Tl₄Sb₃PS₄ in Cm
functional: PET-OMat-S (machine-learned potential)
ΔE_f: -0.16 eV/atom

CO₂ (carbon dioxide) in R3̄c
functional: rVV10
remark: doubtful
hole conductivity effective mass (directional harmonic mean): 4.527 m0

Ti₄CoZn₃ in P4/mmm
functional: r²SCAN+rVV10
volume per atom: 14.5 Å³/atom

MnCu4S5 in I-4
functional: DFT (r2SCAN)
density of states within about 0.2 eV of the Fermi energy: 0.501 states/eV per atom
degree of spin polarisation around E_F: 33.12 %
largest on-site spin moment: 2.515 Bohr magnetons

In₃Al₃P₄As₂ in P3m1
functional: PET-OMat-S (machine-learned potential)
elastic stiffness constant C44: 31.31 GPa
Poisson's ratio from the Hill-averaged bulk and shear moduli: 0.269
empirical Vickers hardness estimate: 5.301 GPa
longitudinal acoustic velocity (polycrystalline average): 5.301 km s⁻¹
transverse elastic wave velocity in the polycrystal: 2.978 km s⁻¹
Debye temperature from elastic constants: 340.0 K

CuInTe2 in I-42d, -1% biaxial strain in the (001) plane
functional: hybrid DFT (HSE06)
calculated band-gap energy: 1.02 eV
experimental value: unstrained CuInTe2 (chalcopyrite, I-42d): band gap 0.95 eV (298 K)

As₂SeOBr₂ in Pm
functional: TASK
hole conductivity effective mass (directional harmonic mean): 1.092 m0

Rb₂PdH₆ in Fm3̄m, +1% biaxial strain in (001), no Poisson relaxation
functional: DFT (r2SCAN)
calculated lowest direct band-gap energy E_dir: 3.859 eV

stannite Cu2HgGeS4 in I-42m, +2% uniaxial strain along [100]
functional: PET-MAD-S 1.6 (machine-learned potential)
volume per atom: 20.0 Å³/atom
experimental value: unstrained Cu2HgGeS4 (I-42m): volume 19.84 Å³/atom (diffraction)

Pt₃Cu₅ in I4̄m2
functional: DFT (r2SCAN)
density of states within about 0.2 eV of the Fermi energy: 0.499 states/eV per atom

MgV2O2F8 in C2/m
functional: PET-OMAD-S+D3(BJ) (machine-learned potential)
remark: without LO-TO splitting
maximum zone-center phonon frequency (no LO-TO splitting): 1110 cm-1

ZrCo₅Al₂ in R3̄m, constrained to the VCo₅Al₂ lattice
functional: DFT (PBEsol)
remark: doubtful
magnetic moment: 0.52 μB per atom

SnMg5Se4Te2 in P3m1
functional: PBEsol+D3
calculated band-gap energy: 1.11 eV

Nb₅Si₃ (pentaniobium trisilicide) in I4/mcm, uniaxial strain ε = +3% along [100]
functional: hybrid DFT (HSE06)
calculated band-gap energy: 0.00 eV
experimental value: unstrained Nb5Si3 (I4/mcm): band gap 0 eV (metallic, no gap)

WRh₂Al in P4/mmm
functional: PET-OMat-S (machine-learned potential)
volume per atom: 14.2 Å³/atom

Ba₂CuSi₂O₇ in P4̄2₁m
functional: r²SCAN0
calculated band-gap energy: 5.13 eV